When MnBiO4 (I41/amd) (spins up-up-down-down) is calculated with r²SCAN0, the largest local spin magnetic moment μ_spin is 1.979 μ_B and the relative total energy (ferromagnetic start = 0) is -0.213 meV per Mn atom.
When VS2 (Pa-3) (spins up-up-down-down) is calculated with LDA+U, the largest local spin magnetic moment μ_spin is 2.185 μ_B and the energy with respect to the calculation started from parallel spins is 101.0 meV per V atom.
We ran r²SCAN on AcCuTeO6 (P312) and found that its largest local spin magnetic moment μ_spin is 0.963 μ_B.
We ran PBEsol on Ba2MnTeO6 (I4/mmm) (remark: not the ground state) and found that its largest local spin magnetic moment μ_spin is 4.109 μ_B. Experiment gives Ba2MnTeO6 (Fm-3m) an ordered moment of 4.34 μB (for Mn, 2.1 K, neutron powder diffraction).
When IrSeSO8 (Cm) is calculated with r²SCAN0, the largest local spin magnetic moment μ_spin is 0.630 μ_B.
We ran PBEsol on NpCu4Al8 (I4/mmm) (biaxially strained by +3% in the (001) plane) (remark: doubtful: the result may have an error that comes from the set-up or the analysis) and found that its largest local spin magnetic moment μ_spin is 3.691 μ_B.
We ran HSEsol on Cs2CuMnI5Cl (Fmm2) (UUD spin structure) and found that its largest local spin magnetic moment μ_spin is 4.185 μ_B and its relative total energy (ferromagnetic start = 0) is 4.728 meV per Mn atom.
When SrCrO2 (P4/mmm) (biaxially strained by -1% in the (100) plane) is calculated with HSE06, the largest local spin magnetic moment μ_spin is 3.426 μ_B, the energy relative to the unstrained structure is 2.348 meV per atom and the ⟨σ∥⟩ (tension positive) is -2.603 GPa.
When LiFeC2O6 (R-3) is calculated with vdW-DF-C09 (remark: not the ground state), the largest local spin magnetic moment μ_spin is 4.001 μ_B.
We ran MGGAC on Ca2MnSe3 (Cmcm) (moments aligned ferromagnetically) and found that its largest local spin magnetic moment μ_spin is 4.374 μ_B.
When Mn5Co6Si (Immm) (under biaxial strain of +4.5% in the (001) plane, other dimensions fixed) is calculated with PBEsol, the largest local spin magnetic moment μ_spin is 2.841 μ_B and the ⟨σ∥⟩ (tension positive) is 19.36 GPa.
We ran vdW-DF2 on Sr4CrFeO6 (C2/m) and found that its largest local spin magnetic moment μ_spin is 3.254 μ_B.